Calculated properties

- NiCuAl2 (space group P-6m2): MACE-MPA-0 (machine-learned potential) E_f -0.30 eV atom⁻¹
- tetragonal CuZrMg2 (space group P4/mmm): EAM (force field) G_VRH 31.59 GPa, Hill Young's modulus EH 85.55 GPa, elastic stiffness coefficient c11 157.9 GPa, elastic stiffness coefficient c12 65.29 GPa, elastic stiffness coefficient c13 87.69 GPa, elastic stiffness coefficient c33 99.29 GPa
- Pt5IrGe2Si (space group Amm2): SevenNet-0 (machine-learned potential) (remark: doubtful: it relaxed to a cell whose proportions differ from the given one's by over 8%) bulk modulus 166 GPa
- orthorhombic AuSb (space group Cmcm): DFT-r2SCAN lowest zone-center optical phonon frequency (negative if imaginary) 60.72 cm^-1
- trigonal In4NAs3 (space group P3m1), at 4.5 GPa: DFT-PBEsol average volume per atom 23.3 Å³/atom
- triclinic Hf3STe3Se2 (space group P1): DFT (LDA) E_f -1.15 eV atom⁻¹
- orthorhombic Zn3Cd2S4Se (space group Imm2): DFT-r2SCAN average volume per atom 22.4 Å³/atom
- triclinic Zn4HgTe3S2 (space group P1): DFT-r2SCAN longitudinal sound speed in the polycrystalline material 3.915 km s⁻¹, speed of sound (shear waves, polycrystal) 2.081 km s⁻¹, Debye temperature ΘD from the average sound velocity 234.4 K
- rhombohedral TeSeO6 (space group R-3), 1/1 superlattice: DFT-PBEsol electron band mass 0.43 m0
- tetragonal Al3Fe4Si (space group P4/mmm): DFT-HSE06 (remark: doubtful: it relaxed to a cell whose proportions differ from the given one's by over 8%) calculated band gap 0.00 eV
- tetragonal ordered PtS0.5Se0.5 (space group P-4m2): SG4 (remark: without LO-TO splitting) highest optical phonon frequency at Γ 433 cm^-1
- Na2ScMnSe4 (space group P2/m): DFT-r2SCAN avg. distance from Na to its 6 NNs 2.975 Å
- LaH2I (space group R-3m): vdW-DF-cx electron band mass 1.78 m0
- rhombohedral GaAlBaB2O7 (space group R3), [11-20] axis strained uniaxially by +2.4%: AM05 calculated band gap 4.50 eV
- cubic Ir7Ti (space group Fm-3m): DFT-HSE06 (remark: without LO-TO splitting) highest optical phonon frequency at Γ 219 cm^-1
- wurtzite mercury(II) sulfide: vdW-DF-C09 average volume per atom 25.9 Å³/atom; vs experiment: HgS (F-43m): volume = 25.05 Å³/atom (diffraction)